| Compound | Symmetry | System | Functional | Remark | Theoretical direct gap E$_{g}$,dir [eV] | experimental value |
|---|---|---|---|---|---|---|
| tetragonal Te$_{3}$MoO$_{12}$ | P4mm | on the lattice of W3MoO12 | HSE06 | - | 0.742 | - |
| orthorhombic BaSrHfSnO$_{6}$ | Pmmm | - | HSE06 | - | 4.944 | - |
| rhombohedral V$_{2}$Mo$_{2}$O$_{11}$ | R-3m | -1.5% uniaxial strain along [0001] | PBE0 | - | 2.450 | - |
| Ge5Sn7 | P3m1 | - | HSE06 | doubtful: the k-points may have missed a band edge, or a crossing of bands | 0.403 | - |
| trigonal AlBN$_{2}$ | P3m1 | at 4 GPa | PBE0@PBE | - | 7.344 | - |
| orthorhombic CdHgZnSe$_{3}$ | Imm2 | - | HSE06@PBE | - | 0.999 | - |
| monoclinic Pb$_{2}$SiN$_{2}$Cl$_{2}$ | C2/m | - | PBE | - | 2.576 | - |
| orthorhombic TiSiO$_{4}$ (titanium orthosilicate) | Cmmm | - | GW (G0W0 from LDA) | - | 2.863 | - |
| tetragonal YLuAl2O6 | I-42m | - | r2SCAN | - | 4.383 | - |
| tetragonal SrYGaO$_{4}$ | I4mm | at 16 GPa | WC | - | 4.188 | - |
| tetragonal ordered Zn$_{2}$Sn$_{0.5}$Si$_{0.5}$O$_{4}$ | I-4 | on the lattice of Zn4GeSiO8 | PBEsol | - | 1.959 | - |
| orthorhombic caesium lead bromide | - | +2% uniaxial strain along [100], other dimensions held | HSEsol | - | 3.787 | - |
| hexagonal zinc thioindate | P6$_{3}$mc | -3% uniaxial strain along [1-100], other dimensions held | LDA | doubtful: the gap is so narrow that the bands may be crossed or inverted | 0.138 | unstrained ZnIn2S4 (hexagonal, P63mc): band gap = 2.4 eV (powder, UV-vis diffuse reflectance) |
| M-type yttrium orthotantalate | - | - | PBEsol | - | 4.077 | optical gap = 5.0 eV (single crystal, absorption edge from Tauc plots of polarized transmittance) |
| cubic ordered Mg$_{0.75}$Cd$_{0.25}$O | Pm-3m | +2% biaxial strain in the (110) plane | GW (G0W0 from PBE) | - | 4.460 | - |
| rhombohedral ordered InSe$_{0.5}$S$_{0.5}$ | R3m | +3.38% shear strain between [1-100] and [0001] | HSE06@PBE | - | 0.923 | - |